{"formula": "MnGeTeO6", "sg": "P21", "xc": "r2SCAN+U+rVV10", "maximum local magnetic moment [μB]": 4.17, "magnetization [T]": 0.00, "ferromagnetic stabilization energy relative to the lowest competing magnetic order [meV per magnetic atom]": -13}
{"formula": "Nb4Mn6AuGa", "sg": "P-3m1", "xc": "r2SCAN", "net magnetization [μB/atom]": 0.0}
{"formula": "NiAl2ZrN4", "sg": "Pmn21", "xc": "r2SCAN", "net magnetization [μB/atom]": 0.0}
{"formula": "Ga2GeSb", "sg": "Cm", "xc": "r2SCAN+rVV10", "V/N [Å^3/atom]": 25}
{"formula": "MgHf2Ta2C2", "sg": "P-3m1", "xc": "r2SCAN", "net magnetization [μB/atom]": 0.0}
{"formula": "InAlB2O6", "sg": "C2/c", "xc": "r2SCAN", "shear modulus [GPa]": 137, "Young's modulus [GPa]": 344}
{"formula": "Ti4Mn6AlGe", "sg": "P-3m1", "xc": "PBEsol", "bulk modulus B0 [GPa]": 208}
{"formula": "Mg2RuO4", "sg": "P4_122", "xc": "HSE06", "calculated bandgap energy [eV]": 1.1}
{"formula": "Ba3RuO6", "sg": "P2_1/c", "xc": "r2SCAN", "maximum local magnetic moment [μB]": 1.05, "magnetization [T]": 0.00, "ferromagnetic stabilization energy relative to the lowest competing magnetic order [meV per magnetic atom]": -1}
{"formula": "TiReO4", "sg": "I4_1md", "xc": "r2SCAN", "shear modulus [GPa]": 113, "Young's modulus [GPa]": 296}
{"formula": "Mg3W7N12", "sg": "P-31m", "xc": "r2SCAN", "density [g/cm3]": 11.32, "decomposition energy ΔEd (compound minus competing phases) [meV per atom]": 2, "energy of cohesion [eV per atom]": 6.22, "DOS at the Fermi level [per eV per atom]": 0.02}
{"formula": "Li2BeTc4N8", "sg": "R-3m", "xc": "r2SCANh", "formation energy from the elements [eV per atom]": -0.4}
{"formula": "Ti2V4CoGa3", "sg": "R-3m", "xc": "r2SCAN", "V/N [Å^3/atom]": 14}
{"formula": "Fr4Sr3CaBi4", "sg": "P4/nmm", "xc": "r2SCAN+rVV10", "net magnetization [μB/atom]": 0.0}
{"formula": "Ni12Al11Si", "sg": "P3", "case": "(01-11) face, no spin", "xc": "r2SCAN", "surface energy per unit area [J/m^2]": 2.0}
{"formula": "CuAl3O6", "sg": "P-1", "xc": "r2SCAN", "net magnetization [μB/atom]": 0.0}
{"formula": "β′-As2Te3", "xc": "r2SCAN+D4", "density [g/cm3]": 6.11, "decomposition energy ΔEd (compound minus competing phases) [meV per atom]": 17, "expt.": "As2Te3 (C2/m): density 6 g/cm³ (300 K)"}
{"formula": "Fe6Ta4O19", "sg": "P-31m", "xc": "r2SCAN", "decomposition energy ΔEd (compound minus competing phases) [meV per atom]": 164}
{"formula": "Co3Rh4Sb", "sg": "P4/mmm", "xc": "r2SCAN", "density [g/cm3]": 10.83, "energy of cohesion [eV per atom]": 4.87, "DOS at the Fermi level [per eV per atom]": 0.467}
{"formula": "SnIrO4", "sg": "P2/m", "xc": "r2SCAN+rVV10", "formation energy from the elements [eV per atom]": -1.5}
{"formula": "ScVSi4", "sg": "Amm2", "xc": "r2SCAN", "V/N [Å^3/atom]": 15}
{"formula": "ZrCo3", "sg": "R-3m", "case": "(01-18) face", "xc": "r2SCAN", "surface energy per unit area [J/m^2]": 2.3}
{"formula": "CmCoAl", "sg": "Imma", "xc": "r2SCAN", "shear modulus [GPa]": 51, "Young's modulus [GPa]": 128}
{"formula": "TiTa2W2B4C3", "sg": "P-6m2", "case": "(20-23) face", "xc": "r2SCAN", "surface energy per unit area [J/m^2]": 3.6}
{"formula": "Ru2FeSn", "sg": "Fm-3m", "xc": "r2SCAN", "maximum local magnetic moment [μB]": 3.35, "magnetization [T]": 0.86, "absolute DOS spin polarization at EF [%]": 8, "expt.": "ordered moment 3.16 μB (for Fe, at 15 K, by neutron diffraction, on a powder), saturation moment per atom 0.825 μB (Heusler, 77 K, in a field of 7 kOe)"}
{"formula": "Ni4PdPt", "sg": "Amm2", "xc": "r2SCAN", "net magnetization [μB/atom]": 0.7}
{"formula": "Sc7Zr2S11", "sg": "P-1", "xc": "r2SCAN", "net magnetization [μB/atom]": 0.0}
{"formula": "BiTiOsO6", "sg": "R3", "case": "(01-12) face", "xc": "r2SCAN", "remark": "may be polar", "surface energy per unit area [J/m^2]": 0.8}
{"formula": "InBS3", "sg": "C2/c", "xc": "r2SCAN+rVV10", "density [g/cm3]": 3.76, "decomposition energy ΔEd (compound minus competing phases) [meV per atom]": 31, "energy of cohesion [eV per atom]": 4.23}
{"formula": "Ba2Sn2Te", "sg": "R-3m", "xc": "the RPA on formation and cohesion (on r2SCAN's orbitals)", "RPA cohesive energy [eV per atom]": 3.72}
{"formula": "SrFeVO5", "sg": "C2/c", "xc": "r2SCAN+U", "maximum local magnetic moment [μB]": 3.80, "magnetization [T]": 0.00, "ferromagnetic stabilization energy relative to the lowest competing magnetic order [meV per magnetic atom]": -164.5}
{"formula": "Ni2N", "sg": "P4/mmm", "xc": "r2SCAN", "formation energy from the elements [eV per atom]": 0.1}